DFT results

[r²SCAN] WMo2N3 in Cm: ρ = 11.51 g cm⁻³, mean distance to the closest neighbouring atom = 2.166 angstrom, cell length a = 12.45 angstrom, lattice constant b = 2.846 angstrom, c = 7.556 angstrom, β (conventional cell) = 115.9 °
[r²SCAN] β-quartz GeO2 in P6222: ρ = 3.527 g cm⁻³, mean distance to the closest neighbouring atom = 1.731 angstrom, cell length a = 5.373 angstrom, c = 5.910 angstrom, shortest distance between germanium and a neighbouring atom = 1.731 angstrom; vs lab value: GeO2 (phase not stated): density = 4.228 g/cm³ (given as specific gravity)
[PBEsol] CrMoN2 in Pmm2: ρ = 8.188 g cm⁻³, mean distance to the closest neighbouring atom = 2.076 angstrom, cell length a = 2.707 angstrom, lattice constant b = 2.767 angstrom, c = 4.763 angstrom, ⟨d_NN⟩ (Cr site, 6-fold coordination) = 2.065 angstrom
[LDA] Ni6Li6Zn2SnGe in Fmm2: ρ = 6.426 g cm⁻³, mean distance to the closest neighbouring atom = 2.448 angstrom, cell length a = 8.215 angstrom, lattice constant b = 10.30 angstrom, c = 8.748 angstrom, ⟨d_NN⟩ (Ni site, 12-fold coordination) = 2.534 angstrom
[PBE] H4MgO2Cl2 in C2/m: ρ = 1.785 g cm⁻³, mean distance to the closest neighbouring atom = 1.373 angstrom, cell length a = 7.996 angstrom, lattice constant b = 8.491 angstrom, c = 3.723 angstrom, β (conventional cell) = 105.0 °; vs lab value: a = 7.389, b = 8.55, c = 3.649 Å (powder, on the paper's own axes)
[PBE] Ru2CoPd in P4/mmm: ρ = 11.40 g cm⁻³, mean distance to the closest neighbouring atom = 2.588 angstrom, cell length a = 2.656 angstrom, c = 7.584 angstrom, ⟨d_NN⟩ (Ru site, 13-fold coordination) = 2.730 angstrom
[PBE] VTiCoSi2 in I-4m2: ρ = 5.000 g cm⁻³, mean distance to the closest neighbouring atom = 2.434 angstrom, cell length a = 3.559 angstrom, c = 11.22 angstrom, ⟨d_NN⟩ (V site, 16-fold coordination) = 3.040 angstrom
[PBE+D3(BJ)] gray As, pressure: 2 GPa, input structure: R-3m: ρ = 6.165 g cm⁻³, mean distance to the closest neighbouring atom = 2.528 angstrom, shortest distance between arsenic and a neighbouring atom = 2.528 angstrom; vs lab value: As (grey, R-3m) at ambient pressure: density = 5.73 g/cm³ (293 K)